Computed values

crystal  space group  case  method  remark  result  lab value
Ag3Cd2In  P2/c  -  r2SCAN meta-GGA  -  current spin polarisation (positive for majority spin) 0.00 %; lowest intraband plasma frequency over all polarization directions 7.43 eV; highest Drude plasma frequency along any direction 7.81 eV; product of bulk resistivity and electron mean free path 11.3 10⁻¹⁶ Ω m²; ρλ along the best axis 10.7 10⁻¹⁶ Ω m²; ρλ along the worst axis 12.3 10⁻¹⁶ Ω m²  -
Fe2MnSi  Fm-3m  (331) surface  r2SCAN meta-GGA  -  γ_surf 2.5 J/m^2  -
BeSiP2  Pna21  -  r2SCAN meta-GGA  -  theoretical bandgap energy 1.5 eV  -
MgTiVO4  P4122  -  r²SCAN+U with independent particles and r²SCAN+U's gap  -  polarization anisotropy of the absorption onset 0.03 eV; high-frequency dielectric constant ε∞ in the independent-particle approximation 6.90; linear absorption coefficient at a wavelength of 589 nm 5.20 per μm; maximum theoretical power conversion efficiency (PCE) of a solar absorber layer 30 nm thick 15.4 %  -
Y2CS  R-3m  -  r2SCAN meta-GGA  -  formation energy per atom -1.5 eV per atom  -
Zr2TiIr3Bi3  I-4m2  -  r2SCAN meta-GGA  -  B0 147 GPa  -
Be2Mn2Al3Rh5Se16  P2/m  -  r2SCAN meta-GGA  -  formation energy per atom -0.7 eV per atom  -
Ta4O  I4/mmm  (101) surface  DFT (PBEsol)  -  γ_surf 2.5 J/m^2  -
RaAu  Cmcm  -  r²SCAN with the coupling to phonons  -  Sommerfeld constant γ from r2SCAN 4.00 mJ/(mol K²)  -
Ta2V4O9  P3c1  -  r²SCANh  -  V/N 11 Å^3/atom  -
Tl4MgNb2O8  C2/m  -  HSE06 hybrid DFT  -  theoretical Eg^dir 3.13 eV; theoretical band gap with SOC 3.07 eV; theoretical density 6.09 g cm⁻³; energy relative to competing phases 34 meV per atom  -
Bi6WO12  R-3  -  HSE06 hybrid DFT  -  theoretical bandgap energy 3.4 eV  -
Hf3BN2  Immm  (103) facet  r2SCAN meta-GGA  -  γ_surf 1.7 J/m^2  -
Na2Nd2TbTe2Se3  R3m  -  r2SCAN meta-GGA  4f moments left out  magnetic moment 0.0 μB/atom  -
Ti3Mo  Immm  (105) surface  r2SCAN meta-GGA  -  electron work function 3.8 eV  -
Hf3AlN  Cmcm  -  r2SCAN meta-GGA  -  ωp,mid/ωp,max (principal values) 0.59; solar absorptivity of a planar surface 48 %; luminous transmittance in daylight (10 nm film) 26 %; localized surface plasmon resonance quality factor −ε1/ε2 at 633 nm 0.00; 633 nm reflectivity 49 %; polarised reflectance contrast ΔR at 633 nm 8 points  -
W5Si3-type Cr5Si3  -  -  r2SCAN meta-GGA  -  V/N 12 Å^3/atom  volume 12.18 Å³/atom (diffraction)
CaCdSe2  R-3m  -  r²SCAN+rVV10  -  B0 63 GPa  -
Cr3Tc2C4  P63/mmc  (20-23) facet, spin polarization neglected  r2SCAN meta-GGA  -  γ_surf 3.4 J/m^2  -
Li4ZrW4N8  P-31m  temperature: 300  Boltzmann equation in PET-MAD, on a structure that the potential relaxed and DFT didn't  -  mean lattice thermal conductivity κL at room temperature (BTE, machine learning potential) 26.09 W/(m·K); maximum directional lattice thermal conductivity κ_lat at room temperature (BTE with MLIP force constants) 35.90 W/(m·K); lattice thermal conductivity along the least conductive direction at room temperature (BTE, machine-learned potential) 6.48 W/(m·K); lattice thermal conductivity anisotropy ratio κ_max/κ_min at room temperature (BTE, machine-learned potential) 5.54; orientation-averaged phonon thermal conductivity at room temperature excluding phonon-isotope scattering (BTE with MLIP force constants) 28.15 W/(m·K); average phonon linewidth as a percentage of frequency at room temperature from a BTE calculation with a machine learning potential (MLP) 0.66 %  -
Mg2Ni3O8  C2/m  -  r²SCAN+U  -  κL along a at room temperature (BTE, r2SCAN+U) 17.83 W/(m·K); lattice thermal conductivity along the b axis at room temperature (BTE, r2SCAN+U) 29.67 W/(m·K); c-axis lattice thermal conductivity at room temperature from the Boltzmann transport equation with r2SCAN+U 30.00 W/(m·K); lattice thermal conductivity along the most conductive direction at room temperature (BTE, r2SCAN+U) 30.09 W/(m·K); phonon mean free path at 50% cumulative lattice thermal conductivity at room temperature (BTE, r2SCAN+U) 69.6 nm; κl,avg (300 K, isotopically pure, BTE, r²SCAN+U) 25.79 W/(m·K)  -
HgIn2Se4  I-42m  bands: hse06, direction: fastest, kelvin: 300, field: 20, length: 50  ensemble Monte Carlo (on r²SCAN's valleys corrected by HSE06)  -  peak electron drift velocity 1.51 10⁷ cm/s; field strength at which the electron drift velocity rises to 90% of its maximum 18 kV/cm; threshold field Eth for peak electron velocity 23 kV/cm; percentage fall in electron velocity from its maximum on doubling the field 30 %; drift velocity of electrons in an electric field of 20 kV/cm 1.44 10⁷ cm/s; electron ⟨E⟩ at 20 kV/cm 0.240 eV  -
MgWO4  F-43m  -  r²SCAN+U  -  modulus of rigidity (G) 12 GPa; elastic modulus 34 GPa  -
Ba2Ge4Te3Se7  F-43m  -  G₀W₀@r²SCAN (with r²SCAN's spin-orbit coupling added)  -  theoretical direct QP gap (G₀W₀+SOC) 2.13 eV; theoretical G₀W₀+SOC gap difference Eg(direct) − Eg(fundamental) 0.00 eV  -